Simulation summary

formula; space group; measured; method; bulk modulus B0 [GPa]
Sb2Te2Se; Cm; Sb2Te2Se (R-3m): bulk modulus = 44 GPa (powder, high-pressure X-ray diffraction); PET-OMat-S+D3(BJ) (machine-learned potential); 37
Ba4SeTe3; Cmmm; -; PET-OMAD-S (machine-learned potential); 32
AlTa5Si2; I4/mcm; -; PET-OMAD-S (machine-learned potential); 191
W3HfN2; P4mm; -; DFT (PBEsol); 324
CrMgRb2H6; P-3m1; -; DFT (r2SCAN); 21
Fe4TaHf; F-43m; -; MACE-MPA-0 (machine-learned potential); 181
TaV2Mn3; P4/mmm; -; MACE-MPA-0 (machine-learned potential); 248
Al2InPSb2; Imm2; -; DFT (PBEsol); 58
Al2Zr3O; P4132; -; DFT (PBEsol); 145
VNb4Ta3Zr4N4; I4mm; -; SevenNet-l3i5 (machine-learned potential); 201
Co3Mo2Nb2; P3m1; -; DFT (PBEsol); 255
MgRb2ClBr3; Immm; -; PET-OMAD-S (machine-learned potential); 19
Cu6Ag2Rh3Ni; I4mm; -; SevenNet-0 (machine-learned potential); 158
Sn4Au2Sr3; C2/m; -; DFT (PBEsol); 50
InSrBa; F-43m; -; MACE-MPA-0 (machine-learned potential); 12
Nb5TaTe8; Pm; -; PET-OMat-S (machine-learned potential); 59